alpha-N (Pa-3): theory against experiment

Highest zone-center phonon (calculated without LO-TO splitting). In the lab it is 2328 cm⁻¹ (Raman). Calculations give 2325 cm⁻¹ with rev-vdW-DF2, 2416 cm⁻¹ with r²SCAN+D3(BJ), 2332 cm⁻¹ with vdW-DF3-opt1, 2401 cm⁻¹ with DFT-LDA, 2414 cm⁻¹ with r²SCAN+rVV10, 2557 cm⁻¹ with HSE06+D3, 2259 cm⁻¹ with vdW-DF-cx, 2320 cm⁻¹ with rVV10, 2356 cm⁻¹ with PBEsol+D3(BJ), 2424 cm⁻¹ with SevenNet-0+D3(BJ) (machine-learned potential) and 2418 cm⁻¹ with MACE-MPA-0+D3(BJ) (machine-learned potential).

Cohesive energy. Measurements give 4.91 eV per atom (solid, atomization enthalpy at 0 K) and 4.92 eV per atom (cubic). Calculations give 4.84 eV/atom with r²SCAN+rVV10.

Electronic dielectric constant. Experiment gives 1.51 (11 K, THz pulsed spectroscopy and FTIR). Calculations give 1.82 with r²SCAN+rVV10 shifted to the HSE06 gap.